Simulation summary

CaF2-type NiSi2, under an applied pressure of 12 GPa by GFN1-xTB (tight binding) -> mean atomic volume 13.6 Å³/atom [expt.: NiSi2 (Fm-3m) at ambient pressure: volume 13.17 Å³/atom (diffraction)]